Computed values

r2SCAN meta-GGA predicts that K3FeTe2O9 [P6_3/mmc] has a mean atomic volume of 13.2 Å^3/atom.
r2SCAN meta-GGA predicts that La2NiSb [Pnma] has a mean atomic volume of 28.1 Å^3/atom.
GGA-PBE predicts that Rb2BaVI6 [P2_1/c] has a mean atomic volume of 45.0 Å^3/atom.
Experimentally, LiAuS (Fddd) has a volume of 18.69 Å³/atom (153 K, diffraction). r2SCAN+rVV10 predicts that LiAuS [Cmcm] has a mean atomic volume of 19.5 Å^3/atom.
r2SCAN meta-GGA predicts that OsSbAs [P2/m] has a mean atomic volume of 19.4 Å^3/atom.
r2SCAN meta-GGA predicts that TiTaN3 [Cmcm] has a mean atomic volume of 9.9 Å^3/atom.
GGA-PBE predicts that Y2MgPd2 [P4/mbm] has a mean atomic volume of 22.6 Å^3/atom.
PBE+U predicts that FeRuBr6 [C2/m] has a mean atomic volume of 35.7 Å^3/atom.
r2SCAN meta-GGA gives K2NiMnTe3 [Cm] a mean atomic volume of 31.8 Å^3/atom.
When ZnSe (F-43m) is measured, the volume is 22.55 Å³/atom (diffraction). r2SCAN meta-GGA predicts that ZnSe [Fm-3m] has a mean atomic volume of 18.8 Å^3/atom.
r2SCAN+U predicts that MnVF4 [P2] has a mean atomic volume of 12.6 Å^3/atom.
r2SCAN+rVV10 predicts that NbHS2 [P6_3/mmc] has a mean atomic volume of 15.2 Å^3/atom.
r2SCAN meta-GGA gives BiCuF6 [P2_1/c] a mean atomic volume of 15.2 Å^3/atom.
r2SCAN meta-GGA gives RbMoReAs2 [Amm2] a mean atomic volume of 28.7 Å^3/atom.
HSE06 hybrid DFT gives Ca2VO4 [P4_2/ncm] a mean atomic volume of 12.1 Å^3/atom.
r2SCAN meta-GGA predicts that CaAgCu4O8 [I-4] has a mean atomic volume of 10.8 Å^3/atom.